Calculated properties

Task: estimate the TPSS result for TiCuAl₂ (space group P4/mmm) (in the unit cell of TiPtAl₂).
Answer: density of states within about 0.2 eV of the Fermi level 0.542 states/eV per atom and mean Fermi velocity 4.036 10⁵ m/s

Q: What does PBEsol give for Nb5WMn4 (space group P4/mmm)?
A: The volume is 14.4 Å³ per atom.

Q: What does r²SCAN give for Cu6PNbS8 (space group P-4m2) (remark: doubtful)?
A: The electron effective mass is 1.94 electron masses.

Q: What does PBEsol give for CsMnSb (space group P4/nmm) (in the unit cell of RbMnSb)?
A: The mean distance to the nearest neighbour is 3.009 Å and the mean distance from the Cs site to its 18 nearest neighbours is 4.041 Å.

Task: estimate the PBEsol result for TlGaF₆ (space group R-3) ((0001) in-plane biaxial strain of +3%, no out-of-plane cell relaxation).
Answer: energy relative to the unstrained cell 2.623 meV/atom and mean in-plane stress, positive in tension 1.134 GPa

Task: estimate the r²SCAN result for HgCdZn2TeSe3 (space group Pm) (remark: doubtful: the gap is so narrow that the bands may be inverted).
Answer: electron effective mass 0.05 electron masses

Task: estimate the HSE06 result for CuInS2 (space group P1).
Answer: calculated band gap 0.54 eV
In the lab, CuInS2 (phase not stated) shows a band gap of 1.45 eV (photocathode material).

Q: What does r²SCAN give for ordered Cu₅Al₀.₅In₀.₅ (space group P-62m)?
A: The lattice constant a is 4.509 Å, the lattice constant c is 8.502 Å, the density is 8.621 g/cm³ and the mean distance to the nearest neighbour is 2.557 Å.

Task: estimate the optB88-vdW result for C38-type MnAlGe (-1% [100] uniaxial strain).
Answer: calculated band gap 0.00 eV
In experiments on unstrained MnAlGe (P4/nmm), the band gap is 0 eV (metallic, no gap).

Task: estimate the MACE-MPA-0 (machine-learned potential) result for L12 LaSn₃.
Answer: bulk modulus 52 GPa
Experiment gives it a bulk modulus of 51.5 GPa (295 K, from elastic constants of the neutron phonon dispersion).

Task: estimate the BLYP result for Ca2Fe2N3 (space group C2/m) (-2.4% uniaxial strain along [010]).
Answer: density of states within about 0.2 eV of the Fermi level 0.624 states/eV per atom

Q: What does r2SCAN+D3(BJ) give for ErSeBr (space group Pmmn) (remark: not the ground state)?
A: The volume is 30.1 Å³ per atom.

Q: What does HSE06 give for a sheet of Ge2Bi2Se5 (+0.5% biaxial strain in its plane)?
A: The electron effective mass is 0.13 electron masses.

Q: What does r²SCAN give for LaCu2Ga2 (space group P4/nmm)?
A: The bulk modulus is 93 GPa.

Task: estimate the HSE06 result for Pd₈Sn₂Bi (space group C2/m) (+0.8% [100] uniaxial strain).
Answer: calculated band gap 0.00 eV

Task: estimate the LDA result for Pd3Cu3Ga2 (space group Pmmm).
Answer: density of states within about 0.2 eV of the Fermi level 0.259 states/eV per atom

Task: estimate the r²SCAN result for Tm₂PdPtP₂ (space group P-4m2).
Answer: magnetic moment 0.62 μB per atom

Task: estimate the PBEsol result for C2H6Cl2SO (space group P21) (remark: doubtful: it includes the strain energy of another functional's geometry).
Answer: formation energy -0.30 eV per atom

Task: estimate the PBEsol result for HoSe (space group I4/mmm) (+2% [100] uniaxial strain) (remark: doubtful).
Answer: volume 24.0 Å³ per atom
Experimentally, unstrained HoSe (Fm-3m) has a volume of 22.91 Å³/atom (diffraction).

Q: What does HSE06 give for MnCoS₂ (space group P-4m2)?
A: The calculated band gap is 0.00 eV.

Task: estimate the PBEsol+SOC result for Ba₂IrNiO₆ (space group Fm-3m).
Answer: density of states within about 0.2 eV of the Fermi level 0.370 states/eV per atom, largest spin moment on one atom 1.614 μB and largest orbital moment on one atom, in size 0.113 μB

Task: estimate the HSE06 result for MgZn₂HgSe₄ (space group Ama2).
Answer: density 5.497 g/cm³, mean distance to the nearest neighbour 2.502 Å, lattice constant a 8.333 Å, lattice constant b 8.340 Å and lattice constant c 11.67 Å

Task: estimate the MACE-MPA-0 (machine-learned potential) result for MnFe₅GeGa (space group Amm2) (+1.5% [010] uniaxial strain).
Answer: energy relative to the unstrained cell 1.368 meV/atom and uniaxial stress, positive in tension 2.314 GPa

Task: estimate the LDA result for CoN (space group Fm-3m) (remark: doubtful: it includes the strain energy of another functional's geometry).
Answer: energy relative to the zinc blende structure 371.6 meV/atom